DFT results

## Pb2RuNbO6 [I4/m, tetragonal]
r²SCAN results
magnetic moment: 0.10 μB per atom

## Mn2As [P4/nmm, tetragonal], ferromagnetic (110) sheets with alternating magnetization
r²SCAN results
magnetic moment: 0.42 μB per atom

## VNbS4 [P-6m2, hexagonal], biaxial ε∥ = -2.4%, (0001) plane
LDA results
magnetic moment: 0.04 μB per atom

## GdRhPdSi2 [P4/nmm, tetragonal]
PBE+U results
magnetic moment: 1.43 μB per atom

## SrTa4V2O16 [Amm2, orthorhombic]
PBE+U results
magnetic moment: 0.00 μB per atom

## BiFe2AlO6 [R3, rhombohedral], sheared by +1.2% between the [1-100] and [0001] axes
LDA results
magnetic moment: 0.00 μB per atom

## Mn3Co3Sn2 [P4mm]
PBE results
remark: not the ground state
magnetic moment: 1.33 μB per atom

## Ta4Co6RhCu [Cm], at 4.5 GPa
r²SCAN results
magnetic moment: 0.69 μB per atom

## Fe2Pd [P-3m1], on the lattice of Fe2Ni
LDA (VWN) results
magnetic moment: 0.00 μB per atom

## L10 PtFe [P4/mmm, tetragonal]
TPSS results
magnetic moment: 1.62 μB per atom
measured: net moment = 1.7 μB/atom

## CsPtCoF6 [Imma, orthorhombic]
r²SCAN results
magnetic moment: 0.30 μB per atom

## RuCo3GeSi3 [R3, rhombohedral], biaxial ε∥ = +1.5%, (0001) plane
r²SCAN+rVV10 results
magnetic moment: 0.17 μB per atom

## Mn3PtNi2Sb3 [P3m1]
r²SCAN results
magnetic moment: 1.36 μB per atom

## PrBiTe2Cl2 [P4mm, tetragonal]
PBEsol results
magnetic moment: 0.33 μB per atom

## Ru4SiPd [P-6m2, hexagonal]
PBE results
remark: doubtful
magnetic moment: 0.37 μB per atom

## Lu2CrFeO6 [P21/c, monoclinic]
PBE+U results
magnetic moment: 0.20 μB per atom

## Hf4Fe7Ge6 [Im-3m, cubic]
PBE results
magnetic moment: 0.28 μB per atom

## TiVO4 [Cmmm, orthorhombic], +0.5% uniaxial strain parallel to [001]
PBE results
magnetic moment: 0.17 μB per atom

## Mn6AgZnN2 [P4/mmm, tetragonal]
PBE results
magnetic moment: 1.01 μB per atom

## HfZrPt3Ni3 [P63/mmc, hexagonal]
PBE results
magnetic moment: 0.00 μB per atom

## MnNi2Si [P4/mmm, tetragonal]
LDA results
magnetic moment: 0.91 μB per atom

## VWSSe3 [P3m1, trigonal]
PBE+D3(BJ) results
magnetic moment: 0.15 μB per atom

## Cs2HfVBr6 [P-3m1]
WC results
magnetic moment: 0.10 μB per atom

## Heusler Ni2MnIn
PBE results
magnetic moment: 1.06 μB per atom
measured: saturation moment per atom = 1.1 μB